{"formula": "tetragonal Ag2AuCuGa8", "sg": "I4/mmm", "xc": "BEEF-vdW", "V/N [Å3/atom]": 20}
{"formula": "cubic CsIO4", "sg": "F-43m", "lab value": "CsIO4 (Pnma): volume = 21.20 Å³/atom (diffraction)", "xc": "PBEsol+D3(BJ)", "V/N [Å3/atom]": 23}